Computed values

Within vdW-DF-C09, a neutral Cu antisite on the Al site (next to 6 Al, 3 Cu and 3 Ni) in Al3CuNi [P3m1] (cell size N_atoms = 30) is found to have a density of states within about 0.4 eV of the Fermi energy of 0.219 states/eV per atom. A neutral missing C atom (next to 3 Al and 3 Ti) in Al4C6Ti3 [R-3m] (cell size N_atoms = 52) was studied in DFT-r2SCAN, where its density of states within about 0.4 eV of the Fermi energy equals 0.174 states/eV per atom. The (110) surface of WPt5Zn4 [P4/mmm] (3.9 Å film) was studied in DFT-HSE06, where its work function Φ equals 4.78 eV. Within HISS, the (001) facet of Ag8Sn [I4/mmm] (t_film = 8.1 Å) (remark: doubtful) is found to have a density of states within about 0.2 eV of the Fermi energy of 0.176 states/eV per atom. Within SCAN+rVV10, the (110) facet of O2RbSc [I-42d] (t_film = 10.5 Å) is found to have an ionization potential of 4.50 eV. Within DFT-r2SCAN, a neutral Cl interstitial in MgMnBi2S4Cl2 [C2/m] (30-atom cell, from the pure elements) (remark: not the ground state) is found to have a defect formation enthalpy ΔH_f of 1.09 eV. Within DFT-PBEsol, Se substituting for O (site 4 of 6) in ZrW2O8 [Pmn21] (1 in 32) is found to have a substitution energy E_sub of 2.95 eV. CCoGd [P42/mmc] was studied in DFT-r2SCAN, where its density of states within about 0.4 eV of the Fermi energy equals 0.474 states/eV per atom, its spin polarization near E_F equals -28.80 % and its largest atomic spin magnetic moment equals 6.954 μB. The (100) surface of Sc2Si3 [Fdd2] (6.7 Å film) was studied in MS1 (remark: doubtful: it includes the strain energy of another functional's geometry), where its specific surface energy equals 1.03 J/m2. Within r2SCAN+rVV10+SOC, a neutral Pd vacancy in ThPdPb [F-43m] (24-atom cell, from the pure elements) is found to have a defect formation enthalpy ΔH_f of 1.86 eV. Within DFT-r2SCAN, a neutral Mo antisite on the Ti site (next to 3 Ge, 1 Mo and 2 Si) in Ge3Mo5Si3Ti5 [Cm] (cell size N_atoms = 32) is found to have a density of states within about 0.4 eV of the Fermi energy of 0.583 states/eV per atom. Within DFT-HSE06, a Cu-on-Ni substitution in NiV7 [I4/mmm] (1 in every 4 substituted) is found to have a density of states within about 0.4 eV of the Fermi energy of 0.768 states/eV per atom. Pb substituting for Sn in Ag2La4HgSn [Pmmm] (1 in 4) was studied in DFT-PBEsol, where its substitution energy E_sub equals 0.41 eV. Within DFT (LDA), the (010) facet of Bi2CaO4 [Fdd2] (t_film = 8.9 Å) is found to have an ionization potential of 5.28 eV. A neutral Ga antisite on the In site in Al2GaInN4 [C2/m] (supercell size: 32 atoms, reference: pure elements) was studied in DFT-r2SCAN, where its defect formation enthalpy ΔH_f equals -0.96 eV. Within DFT-r2SCAN, the (100) facet of RhW [Pmma] (t_film = 13.2 Å) is found to have a density of states within about 0.2 eV of the Fermi energy of 0.708 states/eV per atom. When Ti (hcp, P63/mmc) is measured, the work function is 4.17 eV (298.15 K). The (10-11) facet of hcp titanium (t_film = 6.6 Å) was studied in DFT (LDA), where its work function Φ equals 4.12 eV. VTa4NbC6 [P-3m1] was studied in DFT-r2SCAN, where its a equals 3.132 Å and its lattice parameter c equals 15.25 Å. As4S4Si3Sn [P1] was studied in r2SCAN+D3(BJ), where its formation enthalpy equals -0.34 eV per atom. A neutral He interstitial defect in AgO4Ru [C2/c] (cell size N_atoms = 24) was studied in DFT-PBEsol, where its maximum atomic displacement in the host lattice equals 0.236 Å. Within PET-MAD-S 1.6 (machine-learned potential), a Ba-on-Sr substitution in Hg3Sr [P63/mmc] (1 in every 6 substituted) is found to have a substitution energy E_sub of -0.10 eV. A Mo-on-Pd substitution (site 2 of 2) in AlPd2 [Pnma] (x_Mo = 12.5%) was studied in DFT-r2SCAN, where its a equals 5.381 Å, its cell length b equals 4.131 Å, its lattice parameter c equals 7.819 Å, its ⟨d⟩ from the doped site to its 13 NNs equals 2.800 Å and its volumetric strain based on volume per atom equals 1.044 %. Al2Co3Cu [P4/mmm] was studied in PET-OMat-S (machine-learned potential), where its C44 equals 138.2 GPa, its Hill-averaged Poisson ratio equals 0.271, its longitudinal acoustic velocity (polycrystalline average) equals 6.458 km/s, its shear sound speed (polycrystalline) equals 3.622 km/s and its θ_D^el equals 532.0 K. A neutral missing P atom in O3PY3 [P-1] (cell size N_atoms = 28) was studied in DSH, where its theoretical largest gap near E_F equals 0.528 eV and its theoretical gap between the highest occupied and lowest unoccupied levels equals 0.000 eV. A neutral S antisite on the C site in C2MgSSc4 [P-6m2] (cell size N_atoms = 32) was studied in OFR2, where its density of states within about 0.4 eV of the Fermi energy equals 0.511 states/eV per atom. In experiments on YScO3 (phase not stated), the band gap is 5.8 eV (film, co-sputtered on Ge). Within DFT-HSE06, the (001) facet of orthorhombic perovskite yttrium scandate (t_film = 8.1 Å) is found to have a theoretical energy band gap of 5.04 eV. In8P5Sb3 [P1] was studied in DFT-HSE06, where its theoretical gap between the highest occupied and lowest unoccupied levels equals 0.023 eV. As3B4P [P63mc] was studied in MS1, where its effective mass of electrons equals 0.31 m_0. CaSb7Te6 [Cm] (middle pair) was studied in DFT-r2SCAN (remark: doubtful), where its E(pair) − E(isolated defects) equals 2.011 eV. A neutral Al vacancy (2-fold site) in CoAl5 [I4/mcm] (24-atom cell, Co-rich) was studied in DFT-PBEsol, where its defect formation enthalpy ΔH_f equals 1.39 eV. Sb substituting for Ti in karrooite (MgTi2O5) [Cmcm] (1 in 12) was studied in PET-OMat-S+D3(BJ) (machine-learned potential), where its substitution energy E_sub equals 5.40 eV. In experiments on Fe3Al (Fm-3m), a = 5.791 Å. Within DFT-PBEsol, D03 triiron aluminide is found to have an a of 5.662 Å.